Computed values

[PET-OMat-S (machine-learned potential)] ordered Nb0.25Ta0.75Si (Pmm2, No. 25): formation energy = -0.30 eV/atom
[MACE-MPA-0+D3(BJ) (machine-learned potential)] CuMn2SbSe4 (Cm, No. 8) (remark: without LO-TO splitting): highest zone-center phonon frequency = 240 cm-1
[GFN1-xTB (tight binding)] 3C-SiC (F-43m): Poisson's ratio (Hill average) = 0.226, Vickers hardness (empirical estimate) = 20.74 GPa, longitudinal speed of sound in a polycrystal = 11.46 km/s, transverse speed of sound in a polycrystal = 6.819 km/s, elastic Debye temperature = 1002 K; vs measured: Poisson's ratio = 0.2 (chemical vapour deposited), microindentation hardness = 25.5 GPa (β), longitudinal speed of sound = 11.2 km/s (cubic), Debye temperature = 1200 K (3C); SiC (phase not stated): transverse speed of sound = 7700 m/s (ceramic, hot-pressed)
[r2SCAN+D3(BJ)] beta-SiBr4, +1% equibiaxial strain in (100): volume = 33.9 Å³/atom; vs measured: unstrained SiBr4 (P21/c): volume = 33.91 Å³/atom (147 K, diffraction)
[LDA (VWN)] layered hexagonal AlN (P6_3/mmc, No. 194), initialized in the P63/mmc phase (remark: doubtful: it includes the strain energy of another functional's geometry): energy relative to the zinc blende structure = 68.17 meV/atom
[HSE06@PBE] ilmenite ZnSnO3, +1.5% biaxial strain parallel to (0001), zero out-of-plane strain: theoretical band gap = 3.00 eV; vs measured: unstrained ZnSnO3 (R-3): optical gap = 3.7 eV (at an unstated temperature, by optical absorption)
[GGA-PBEsol] ordered Al0.2Sc0.8N (I4/m, No. 87): theoretical band gap = 0.19 eV
[LDA] In4GaSb5 (Cm): volume = 32.8 Å³/atom